compound & space group & case & lab value & theory & incompressibility [GPa] \\
\hline
Te2MoO9 & Cmmm & - & - & PET-OMAD-S (machine-learned potential) & 130 \\
In2Ga3AsN6 & P3m1 & - & - & PET-OMAD-S (machine-learned potential) & 142 \\
Si4TaTi3 & Pmmm & - & - & MACE-MPA-0 (machine-learned potential) & 148 \\
ordered WSe0.5Te1.5 & P-6m2 & P3m1 order with 0% unlike pairs & - & rVV10 & 43 \\
O5RbV2 & Pmmn & - & - & GGA-PBEsol & 43 \\
AsBeNa & P6_3/mmc & - & - & r²SCAN & 48 \\
fcc iridium & - & - & bulk modulus 341 GPa (fcc, 300 K, neon pressure medium, to 70 GPa, XRD compression) & GFN1-xTB (tight binding) & 212 \\
CoMoNbRu & Pmmm & - & - & DFT-LDA & 280 \\
NbSi2Y & Pmc2_1 & - & - & PET-OMAD-S (machine-learned potential) & 126 \\
rock-salt titanium nitride & - & - & bulk modulus 292 GPa & LAK & 277 \\
Ag3Au2CuSn2 & Amm2 & - & - & PET-OMat-S (machine-learned potential) & 83 \\
HfNbIr2O8 & C2/m & - & - & GGA-PBEsol & 264 \\
rock-salt boron phosphide & - & - & BP (F-43m): bulk modulus 172 GPa & GGA-PBEsol & 170 \\
Ag3O9Sb2Ta & P-3m1 & - & - & MACE-MPA-0+D3(BJ) (machine-learned potential) & 169 \\
Mg (magnesium) & C2/m & - & Mg (P63/mmc): bulk modulus 35.4 GPa (300 K) & PET-OMat-S (machine-learned potential) & 30 \\
Li6LaYAs4 & P2/m & - & - & SevenNet-0+D3(BJ) (machine-learned potential) & 67 \\
As3F3Ga4 & C2 & - & - & PET-MAD-S 1.6 (machine-learned potential) & 47 \\
Ga4S2SeTe & P3m1 & - & - & PET-OMAD-S+D3(BJ) (machine-learned potential) & 38 \\
PtSrZn & Ima2 & - & - & SevenNet-l3i5 (machine-learned potential) & 62 \\
Ge4TiV & F222 & - & - & PET-MAD-S 1.6 (machine-learned potential) & 122 \\
N2NbTi2 & R3m & - & - & PET-OMAD-S (machine-learned potential) & 219 \\
wurtzite InP & P63mc & - & InP (F-43m): bulk modulus 71 GPa (from measured elastic constants) & PBE+D3(BJ) & 64 \\
BaLi2Se2 & I4/mmm & - & - & PET-OMat-S (machine-learned potential) & 37 \\
Co2GeNi2Si & P-6m2 & - & - & PET-OMat-S (machine-learned potential) & 201 \\
BiLi6NaO6 & R-3m & - & - & GGA-PBE & 82 \\
MgIn3 & Pm-3m & - & - & GGA-PBEsol & 48 \\
HfGeO4 (hafnium germanate) & Cmmm & - & HfGeO4 (I41/a): bulk modulus 242 GPa & BLYP & 195 \\
CoFeNi & Imm2 & - & CoFeNi (alloy, Fm-3m): bulk modulus 177 GPa (from single-crystal sound velocities) & EAM (force field) & 155 \\
CdH2O2 & Cm & - & CdH2O2 (P-3m1): bulk modulus 37.6 GPa (powder, 300 K, X-ray diffraction in a diamond anvil cell) & SevenNet-0+D3(BJ) (machine-learned potential) & 60 \\
Sn5C2Ge3 & I-4m2 & - & - & PET-OMAD-S (machine-learned potential) & 71 \\
Nb2Mo2O11 & R-3m & - & - & PBE+D3(BJ) & 48 \\
WO3 (tungsten trioxide) & P4/nmm & - & WO3 (P21/c): bulk modulus 27 GPa & GGA-PBEsol & 187 \\